Calculated properties

According to rVV10, BN (boron nitride) [P-6m2] (ε_biax = +3% in the (0001) plane) has an energy relative to the unstrained cell of 48.87 meV/atom and a mean in-plane stress, positive in tension of 27.02 GPa.
When GaSb (F-43m) is measured, the highest zone-centre phonon is 226 cm⁻¹ (by Raman scattering, on a bulk sample). According to DFT (r2SCAN), zincblende gallium(III) antimonide [F-43m] (remark: without LO-TO splitting) has a top optical phonon of 223 cm⁻¹.
At the DFT (PBE) level, Cr3Pb [Pm-3n] (remark: doubtful: it includes the strain energy of another functional's geometry) shows an energy of formation of 0.7 eV per atom.
According to DFT (LDA), VSnSe4 [P-3m1] (remark: doubtful: it includes the strain energy of another functional's geometry) has an energy of formation of -0.4 eV per atom.
At the DFT (PBE) level, Ti₂CN [Imm2] shows a density of 4.891 g/cm³, a mean distance to the nearest neighbour of 2.161 Å, a lattice constant a of 2.967 Å, a lattice constant b of 5.418 Å, a lattice constant c of 5.143 Å and a mean distance from the Ti site to its 6 nearest neighbours of 2.184 Å.
At the HSE06@PBE level, GeSi₃O₈ [C2] (biaxially strained by +2% in the (001) plane, cell otherwise fixed) shows a theoretical smallest direct gap of 6.764 eV.
At the DFT (PBE) level, CuIn [P-3m1] (remark: doubtful) shows a mean Fermi velocity of 9.318 10⁵ m/s.
At the PET-OMAD-S+D3(BJ) (machine-learned potential) level, Rb2LuAgI6 [Fm-3m] shows a shear modulus (Hill average) of 5.56 GPa, a Young's modulus (Hill average) of 15.47 GPa, an elastic constant C11 of 35.96 GPa, an elastic constant C12 of 17.56 GPa and an elastic constant C44 of 3.92 GPa.